Simulation summary

- Zn2GeSiAs4 (space group I-4): AFQMC on the volume (with the RPA's size correction) volume by AFQMC 22.00 Å³ per atom, correction by AFQMC to the volume 0.0 %, bulk modulus by AFQMC 74 GPa
- KAg2Cl3 (space group P-3m1): AFQMC on the volume (with the RPA's size correction) volume by AFQMC 23.53 Å³ per atom, correction by AFQMC to the volume 0.9 %, bulk modulus by AFQMC 43.2 GPa
- HgAg₂SiSe₄ (space group I4̄2m, #121): AFQMC on the volume (with the RPA's size correction) volume by AFQMC 25.23 Å³ per atom, correction by AFQMC to the volume -2.5 %, bulk modulus by AFQMC 62 GPa
- BiBa₄AsO (space group I4mm, #107): AFQMC on the volume (with the RPA's size correction) volume by AFQMC 35.08 Å³ per atom, correction by AFQMC to the volume 0.0 %, bulk modulus by AFQMC 38 GPa
- lithia (Li₂O) (space group Fm3̄m, #225): AFQMC on the volume (with the RPA's size correction) volume by AFQMC 8.06 Å³ per atom, correction by AFQMC to the volume 1.1 %, bulk modulus by AFQMC 88 GPa; vs observed: volume = 8.19 Å³/atom (diffraction), bulk modulus = 75 GPa (antifluorite (alpha), powder XRD under pressure)
- GeSi₂O₆ (space group C2, #5): AFQMC on the volume (with the RPA's size correction and r2SCAN's curve) volume by AFQMC 12.80 Å³ per atom, bulk modulus by AFQMC 41.1 GPa